Calculated properties

Calculations on Mn$_{2}$In$_{2}$Ti$_{4}$N$_{5}$ in P$\bar{3}$m1, no. 164 with r²SCAN yield a maximum local magnetic moment of 3.43 μB, a magnetization of 0.00 T, an abs(P(E$_{F}$)) of 0.00 % and a magnetic energy difference ΔE = E$_{other}$ − E$_{FM}$ (lowest-energy other order) of -94 meV per magnetic atom. With r²SCAN, we obtain for Mn$_{2}$C in I4/m, no. 87 a maximum local magnetic moment of 2.93 μB, a magnetization of 1.81 T, an abs(P(E$_{F}$)) of 6 % and a magnetic energy difference ΔE = E$_{other}$ − E$_{FM}$ (lowest-energy other order) of 24 meV per magnetic atom. Calculations on TiW2Co9 in R-3m with r²SCAN yield a maximum local magnetic moment of 0.93 μB, a magnetization of 0.40 T, an abs(P(E$_{F}$)) of 82 % and a magnetic energy difference ΔE = E$_{other}$ − E$_{FM}$ (lowest-energy other order) of 7 meV per magnetic atom. Calculations on NiMoPS2 in #156 with r²SCAN (remark: the magnetic order is undecided) yield a maximum local magnetic moment of 0.15 μB, a magnetization of 0.06 T, an abs(P(E$_{F}$)) of 23 % and a magnetic energy difference ΔE = E$_{other}$ − E$_{FM}$ (lowest-energy other order) of 0.0 meV per magnetic atom. Calculations on Ti$_{3}$Zn$_{2}$N$_{2}$ in P$\bar{3}$m1, no. 164 with r²SCAN (remark: the magnetic order is undecided) yield a maximum local magnetic moment of 0.23 μB, a magnetization of 0.00 T, an abs(P(E$_{F}$)) of 0.00 % and a magnetic energy difference ΔE = E$_{other}$ − E$_{FM}$ (lowest-energy other order) of -1 meV per magnetic atom. With r²SCAN, we obtain for scheelite-type europium(II) tungstate a maximum local magnetic moment of 6.66 μB, a magnetization of 0.96 T and a magnetic energy difference ΔE = E$_{other}$ − E$_{FM}$ (lowest-energy other order) of 5 meV per magnetic atom. Calculations on CsRbMn$_{2}$Zn$_{2}$As$_{4}$ in C222, no. 21 with r²SCAN yield a maximum local magnetic moment of 3.89 μB, a magnetization of 0.37 T, an abs(P(E$_{F}$)) of 100 % and a magnetic energy difference ΔE = E$_{other}$ − E$_{FM}$ (lowest-energy other order) of 27.4 meV per magnetic atom. Calculations on CsCo$_{20}$As$_{6}$ in P$\bar{3}$m1, no. 164 with r²SCAN yield a maximum local magnetic moment of 1.92 μB, a magnetization of 1.10 T, an abs(P(E$_{F}$)) of 68 % and a magnetic energy difference ΔE = E$_{other}$ − E$_{FM}$ (lowest-energy other order) of 51 meV per magnetic atom. Calculations on Mn5Ru6Sb5 in I-4 with r²SCAN yield a maximum local magnetic moment of 3.86 μB, a magnetization of 0.00 T, an abs(P(E$_{F}$)) of 0.00 % and a magnetic energy difference ΔE = E$_{other}$ − E$_{FM}$ (lowest-energy other order) of -105 meV per magnetic atom. With HSE06, we obtain for Ca$_{2}$Nd$_{2}$Mn$_{2}$O$_{9}$ in P2$_{1}$/c, no. 14 (remark: 4f moments left out) a maximum local magnetic moment of 2.55 μB, a magnetization of 0.00 T and a magnetic energy difference ΔE = E$_{other}$ − E$_{FM}$ (lowest-energy other order) of -9 meV per magnetic atom. With r²SCAN, we obtain for Ti$_{3}$CoNi$_{2}$Pt$_{6}$ in P4/mmm, no. 123 a maximum local magnetic moment of 1.61 μB, a magnetization of 0.00 T, an abs(P(E$_{F}$)) of 0.00 % and a magnetic energy difference ΔE = E$_{other}$ − E$_{FM}$ (lowest-energy other order) of -6 meV per magnetic atom. With r²SCAN+U, we obtain for Ac$_{2}$NiO$_{4}$ in I4/mmm, no. 139 a maximum local magnetic moment of 1.61 μB, a magnetization of 0.00 T and a magnetic energy difference ΔE = E$_{other}$ − E$_{FM}$ (lowest-energy other order) of -124 meV per magnetic atom. With r²SCAN, we obtain for GdAl$_{22}$Si$_{6}$BO$_{48}$ in Pm, no. 6 (remark: the magnetic order is undecided) a maximum local magnetic moment of 6.81 μB, a magnetization of 0.11 T and a magnetic energy difference ΔE = E$_{other}$ − E$_{FM}$ (lowest-energy other order) of 0.0 meV per magnetic atom. Calculations on Fe$_{5}$Pt$_{4}$ in I4/mmm, no. 139 with r²SCAN yield a maximum local magnetic moment of 3.20 μB, a magnetization of 1.59 T, an abs(P(E$_{F}$)) of 55 % and a magnetic energy difference ΔE = E$_{other}$ − E$_{FM}$ (lowest-energy other order) of 96 meV per magnetic atom. With r²SCAN+U, we obtain for nickel orthovanadate in Cmce, no. 64 (remark: the magnetic order is undecided) a maximum local magnetic moment of 1.68 μB, a magnetization of 0.17 T and a magnetic energy difference ΔE = E$_{other}$ − E$_{FM}$ (lowest-energy other order) of 0.0 meV per magnetic atom. In the lab, Ni3V2O8 (Cmce) shows an ordered moment of 2.4 μB (single crystal, for Ni, 0.1 K, single-crystal neutron diffraction). Calculations on cubic SrVO$_{3}$ in Pm$\bar{3}$m, no. 221 with HSE06 yield a maximum local magnetic moment of 0.75 μB, a magnetization of 0.00 T and a magnetic energy difference ΔE = E$_{other}$ − E$_{FM}$ (lowest-energy other order) of -66 meV per magnetic atom. Calculations on CuV$_{13}$Mo$_{14}$O$_{77}$ in P1, no. 1 with r²SCAN+rVV10 (remark: the magnetic order is undecided) yield a maximum local magnetic moment of 1.04 μB and a magnetization of 0.03 T. With r²SCANh, we obtain for Sr$_{5}$Cu$_{12}$ZrSi$_{6}$Se$_{24}$ in C2, no. 5 (remark: the magnetic order is undecided) a maximum local magnetic moment of 1.08 μB and a magnetization of 0.02 T. Calculations on BaBi$_{2}$Ru$_{8}$O$_{24}$ in R$\bar{3}$, no. 148 with r²SCAN+rVV10 yield a maximum local magnetic moment of 1.35 μB and a magnetization of 0.00 T. With r²SCAN+U, we obtain for Ni$_{3}$MoO$_{6}$ in R3, no. 146 a maximum local magnetic moment of 1.65 μB, a magnetization of 0.00 T and a magnetic energy difference ΔE = E$_{other}$ − E$_{FM}$ (lowest-energy other order) of -8 meV per magnetic atom. With r²SCAN+U, we obtain for NiMnSi$_{2}$O$_{6}$ in P2$_{1}$/c, no. 14 a maximum local magnetic moment of 4.17 μB, a magnetization of 0.00 T and a magnetic energy difference ΔE = E$_{other}$ − E$_{FM}$ (lowest-energy other order) of -2 meV per magnetic atom. With r²SCAN+U, we obtain for CoF2 in Fm-3m a maximum local magnetic moment of 2.71 μB, a magnetization of 0.00 T and a magnetic energy difference ΔE = E$_{other}$ − E$_{FM}$ (lowest-energy other order) of -10 meV per magnetic atom. Measurements on CoF2 (rutile, P42/mnm) find an ordered moment of 2.57 μB (powder, for Co, neutron diffraction). Calculations on LiNi$_{8}$Ga$_{3}$O$_{16}$ in Pm, no. 6 with r²SCAN yield a maximum local magnetic moment of 1.70 μB and a magnetic energy difference ΔE = E$_{other}$ − E$_{FM}$ (lowest-energy other order) of -47 meV per magnetic atom. With HSE06, we obtain for LaMnSi in Pnma, no. 62 (remark: the magnetic order is undecided) a maximum local magnetic moment of 4.23 μB, a magnetization of 0.00 T and a magnetic energy difference ΔE = E$_{other}$ − E$_{FM}$ (lowest-energy other order) of -31 meV per magnetic atom. As measured, LaMnSi (P4/nmm) has an ordered moment of 3.27 μB (powder, for Mn, 1.4 K, neutron diffraction). As measured, LaMnSi (PbFCl type, P4/nmm) has a saturation moment per atom of 0.08 μB. With r²SCAN, we obtain for Ba$_{7}$LaCo$_{3}$FeMo$_{4}$O$_{24}$ in R3m, no. 160 a maximum local magnetic moment of 3.73 μB, a magnetization of 0.27 T, an abs(P(E$_{F}$)) of 100 % and a magnetic energy difference ΔE = E$_{other}$ − E$_{FM}$ (lowest-energy other order) of 9 meV per magnetic atom. Calculations on Y$_{4}$Al$_{3}$Cr$_{3}$F$_{30}$ in R$\bar{3}$, no. 148 with r²SCAN (remark: the magnetic order is undecided) yield a maximum local magnetic moment of 2.39 μB, a magnetization of 0.06 T and a magnetic energy difference ΔE = E$_{other}$ − E$_{FM}$ (lowest-energy other order) of -16 meV per magnetic atom. With r²SCAN, we obtain for ordered ZrSe$_{0.5}$S$_{0.5}$ in P4$_{2}$/n, no. 86 (remark: the magnetic order is undecided) a maximum local magnetic moment of 0.07 μB, a magnetization of 0.05 T, an abs(P(E$_{F}$)) of 1 % and a magnetic energy difference ΔE = E$_{other}$ − E$_{FM}$ (lowest-energy other order) of 2 meV per magnetic atom. With r²SCAN+rVV10, we obtain for Ba$_{8}$Fe$_{3}$GaS$_{16}$ in Pm, no. 6 (remark: the magnetic order is undecided) a maximum local magnetic moment of 3.24 μB, a magnetization of 0.07 T, an abs(P(E$_{F}$)) of 22 % and a magnetic energy difference ΔE = E$_{other}$ − E$_{FM}$ (lowest-energy other order) of -20 meV per magnetic atom. Calculations on Ni$_{6}$O$_{5}$(O$_{2}$) in P$\bar{3}$m1, no. 164 with r²SCAN+U yield a maximum local magnetic moment of 1.66 μB, a magnetization of 0.00 T and a magnetic energy difference ΔE = E$_{other}$ − E$_{FM}$ (lowest-energy other order) of -92.8 meV per magnetic atom. Calculations on EuZnIn$_{12}$Se$_{7}$S$_{7}$ in P3, no. 143 with r²SCAN+rVV10 (remark: the magnetic order is undecided) yield a maximum local magnetic moment of 6.85 μB, a magnetization of 0.09 T and a magnetic energy difference ΔE = E$_{other}$ − E$_{FM}$ (lowest-energy other order) of 0.0 meV per magnetic atom. With r²SCAN, we obtain for Be$_{11}$GeSe$_{12}$ in P$\bar{3}$1m, no. 162 (remark: the magnetic order is undecided) a maximum local magnetic moment of 0.11 μB, a magnetization of 0.02 T and an abs(P(E$_{F}$)) of 12 %. Calculations on V$_{2}$SiO$_{5}$ in Fddd, no. 70 with r²SCAN+U yield a maximum local magnetic moment of 1.48 μB, a magnetization of 0.00 T and a magnetic energy difference ΔE = E$_{other}$ − E$_{FM}$ (lowest-energy other order) of -101 meV per magnetic atom.